Computed values

Formula & Symmetry & Functional & Remark & Result & lab value \\
\hline
SrBeF$_4$ (strontium beryllium fluoride) & #14 & r2SCAN & - & shortest Be–F distance 1.53 Å; shortest Sr–F distance 2.45 Å & - \\
PuSe$_2$Cl$_4$ & #2 & r2SCAN+rVV10 & - & barycentre of the filled part of the Cl 3p band referenced to the Fermi energy -3.16 eV & - \\
ScTi$_5$N$_4$ (scandium titanium nitride) & #12 & r2SCAN & - & electronic density of states at the Fermi level N(E$_F$) 0.40 per eV per atom & - \\
Tutton's salt Tl$_2$Fe(SO$_4$)$_2$·6H$_2$O & - & r2SCAN+U & - & net magnetization 0.14 T & - \\
MgZn2Br6·6H2O & Immm & r2SCAN + SOC & - & spin splitting of the valence band 0.00 meV; VB spin-splitting coefficient α 0.00 eV Å; conduction band spin-splitting energy 0.00 meV; CB spin-splitting coefficient α 0.00 eV Å & - \\
ordered CuAlTe$_{1.5}$S$_{0.5}$ & #5 & r2SCAN+rVV10 & - & C44 38.4 GPa; C55 26.6 GPa; C66 41.4 GPa; C15 -10.9 GPa; C25 1.4 GPa; C35 9.6 GPa & - \\
TlCdCrF$_6$ (thallium cadmium chromium fluoride) & #74 & r2SCAN+U & - & Tl 6s electron count per atom (filled states) 1.9; Tl 6s-band center vs. VBM (occupied states) -2.41 eV; Tl 6p electron count per atom (filled states) 0.3; Tl 6p-band center vs. VBM (occupied states) -3.56 eV; Cd 4d electron count per atom (filled states) 10; Cd 4d-band center vs. VBM (occupied states) -6.59 eV & - \\
LaRh$_2$GaSi (lanthanum rhodium gallium silicide) & #129 & r2SCAN & - & energy width ΔE of the hyperbolic window 0.00 eV; average interband ε₂ between 800 and 2500 nm 34 & - \\
YCoCuSi$_2$ (yttrium cobalt copper silicide) & #119 & r2SCAN & - & plasma energy ħω_p 4.55 eV; root-mean-square Fermi velocity 6.22 ×10⁵ m/s; ρ$_{0λ}$ product 16.4 ×10⁻¹⁶ Ω m²; lowest free-carrier plasma energy 4.27 eV; ħω_p (max) 5.06 eV; ρλ along the most favorable axis 13.3 ×10⁻¹⁶ Ω m² & - \\
Sc$_4$Ni$_2$CuAg intermetallic & #166 & r2SCAN & - & EFG tensor eigenvalue V$_{zz}$ for Ni -0.07 ×10²¹ V/m²; EFG asymmetry parameter η at the Ni site 0.00; magnitude of the Ni quadrupole coupling constant 0.292 MHz; highest Ni NQR frequency 0.146 MHz; EFG tensor eigenvalue V$_{zz}$ for Cu 0.71 ×10²¹ V/m²; EFG asymmetry parameter η at the Cu site 0.00 & - \\
LiFeGe$_2$O$_6$ & #15 & HSE06 & - & calculated smallest valence-to-conduction band separation at the same k-point 4.19 eV & - \\
Li$_3$TlTiS$_4$ (lithium thallium titanium sulfide) & #215 & r2SCAN+rVV10 & - & EFG tensor eigenvalue V$_{zz}$ for S -0.10 ×10²¹ V/m²; EFG asymmetry parameter η at the S site 0.00; magnitude of the S quadrupole coupling constant 0.167 MHz; highest S NQR frequency 0.084 MHz & - \\
TlTa$_3$O$_6$(SeO$_3$)$_2$ & #164 & r2SCAN & - & calculated spin-orbit-corrected direct band-gap energy 3.09 eV & - \\
V2Pt3 & I4/mmm & r2SCAN & - & C11 461 GPa; C12 61.8 GPa; C13 153 GPa; C33 382 GPa; C44 121 GPa; C66 61.2 GPa & - \\
V$_2$Cr$_2$C$_3$ (vanadium chromium carbide) & #12 & r2SCAN & - & average interband ε₂ between 800 and 2500 nm 42 & - \\
Fe$_2$CoSnC (iron cobalt tin carbide) & #65 & r2SCAN & - & largest on-site spin moment (sphere-integrated) 2.29 μB & - \\
Ti3Rh2Au & P4/mmm & r2SCAN + SOC & - & MAE per unit volume 0.12 MJ/m³; magnetocrystalline anisotropy energy 0.034 meV per magnetic atom; spin magnetization 0.23 T & - \\
SnSb$_2$Se$_5$ & #1 & r2SCAN+rVV10 shifted to the HSE06 gap & - & calculated optical absorption onset relative to E$_g$ 0.21 eV; direct absorption onset at α = 10 μm⁻¹ 2.64 eV; optical absorption coefficient for vertical transitions at a wavelength of 589 nm 0.00 per μm; photovoltaic efficiency limit of a 0.5 μm film from direct optical transitions 14.8 % & - \\
CsIn$_2$Sn$_2$Br$_7$ (cesium indium tin bromide) & #44 & r2SCAN+rVV10 & - & V/N 36.9 A^3/atom & - \\
Sc$_4$Rh$_3$Au intermetallic & #123 & r2SCAN & - & C11 222 GPa; C12 92.9 GPa; C13 105 GPa; C33 204 GPa; C44 52.9 GPa; C66 47.7 GPa & - \\
Pd4Pt5Zn4 & I4/m & r2SCAN & metallic, and in good metals electrons carry most of the heat & ratio of bulk to shear moduli (K/G) 3.42; v$_l$ 4.34 km/s; transverse speed of sound 1.99 km/s; average sound velocity 2.24 km/s; Debye temperature 273 K; minimal lattice thermal conductivity (k$_{min}$) 0.78 W/m-K & - \\
K$_2$RhF$_8$ (potassium rhodium fluoride) & #12 & r2SCAN & - & V/N 17.7 A^3/atom & - \\
half-Heusler TaIrSn & - & r2SCAN & - & calculated electronic band gap 1.17 eV & optical gap 2.4 eV (diffuse reflectance) \\
ErZrSb (erbium zirconium antimonide) & #139 & r2SCAN & - & real part of the dielectric function at 633 nm 3.7; imaginary dielectric function ε$_2$(633 nm) 13 & - \\